Calculated properties

MnHf2S4 (space group C2/m) / DFT (r2SCAN) / average volume per atom: 19 Å³/atom
rhombohedral HgSnSe (space group No. 160) / r2SCAN+rVV10 / average volume per atom: 35 Å³/atom
monoclinic Cr$_{2}$Ni$_{6}$Pt (space group No. 12) / DFT (r2SCAN) / average volume per atom: 12 Å³/atom
orthorhombic K$_{2}$Au$_{3}$ (space group No. 71) / DFT (r2SCAN) / average volume per atom: 27 Å³/atom; vs experiment: volume 27.04 Å³/atom (diffraction)
TiCoPdSn (space group F-43m) / DFT (r2SCAN) / average volume per atom: 16 Å³/atom
Ti4Cr2C3As3 (space group C2/c) / DFT (r2SCAN) / average volume per atom: 13 Å³/atom
monoclinic Cs$_{2}$CuPuI$_{6}$ (space group No. 12) / r2SCAN+rVV10 / average volume per atom: 42 Å³/atom
trigonal Cs$_{3}$Na$_{2}$ZnF$_{9}$ (space group No. 164) / DFT (r2SCAN) / average volume per atom: 17 Å³/atom
rhombohedral AlRhO$_{2}$ (space group No. 166) / DFT (r2SCAN) / average volume per atom: 10 Å³/atom
monoclinic Sc$_{5}$AsSe$_{5}$ (space group No. 12) / DFT (r2SCAN) / average volume per atom: 22 Å³/atom
cubic Li$_{4}$MnBr$_{6}$F (space group No. 216) / r2SCAN+U+rVV10 / average volume per atom: 25 Å³/atom
monoclinic HoYNBr$_{3}$ (space group No. 12) / r2SCAN+rVV10 / average volume per atom: 25 Å³/atom
triclinic Tl$_{2}$GaTiBr$_{6}$ (space group No. 2) / r2SCAN+U+rVV10 / average volume per atom: 31 Å³/atom
monoclinic Ba$_{8}$IrAgAu$_{2}$ (space group No. 10) / DFT (r2SCAN) / average volume per atom: 48 Å³/atom
Ca5InGa2 (space group I4/mcm) / DFT (r2SCAN) / average volume per atom: 30 Å³/atom
Mg(BH4)2 (space group F222) / DFT (r2SCAN) / average volume per atom: 15 Å³/atom
monoclinic Tl$_{3}$Tm$_{2}$ScTe$_{6}$ (space group No. 12) / r2SCAN+rVV10 / average volume per atom: 33 Å³/atom
monoclinic Lu$_{2}$CoGe$_{2}$ (space group No. 12) / DFT (r2SCAN) / average volume per atom: 18 Å³/atom
orthorhombic Hf$_{3}$Ni$_{2}$Rh (space group No. 65) / DFT (r2SCAN) / average volume per atom: 16 Å³/atom
monoclinic Cs$_{2}$K$_{3}$PuO$_{6}$ (space group No. 12) / r2SCAN+U / average volume per atom: 21 Å³/atom
Ba5AuBi2O (space group P4/mmm) / r2SCAN+rVV10 / average volume per atom: 38 Å³/atom
monoclinic Ba$_{3}$RhIn (space group No. 6) / DFT (r2SCAN) / average volume per atom: 40 Å³/atom
cubic YScMgIn (space group No. 216) / DFT (r2SCAN) / average volume per atom: 24 Å³/atom
Mg4TaPt5 (space group P4/mmm) / DFT (r2SCAN) / average volume per atom: 16 Å³/atom
tetragonal LaEuPd$_{4}$P$_{4}$ (space group No. 123) / DFT (r2SCAN) / average volume per atom: 17 Å³/atom
NaHgAuSe2 (space group Pccm) / r2SCAN+rVV10 / average volume per atom: 25 Å³/atom
hexagonal Sc$_{7}$Rh$_{3}$ (space group No. 186) / DFT (r2SCAN) / average volume per atom: 21 Å³/atom
rhombohedral Ta$_{2}$Mo$_{5}$ (space group No. 166) / DFT (r2SCAN) / average volume per atom: 16 Å³/atom
tetragonal CaCePa$_{2}$O$_{8}$ (space group No. 119) / DFT (r2SCAN) / average volume per atom: 13 Å³/atom
Ba4SrGa5Sn (space group P-6m2) / DFT (r2SCAN) / average volume per atom: 30 Å³/atom
orthorhombic CsBi$_{2}$Cl$_{7}$ (space group No. 65) / r2SCAN+rVV10 / average volume per atom: 32 Å³/atom
hexagonal CaPdZn (space group No. 189) / DFT (r2SCAN) / average volume per atom: 20 Å³/atom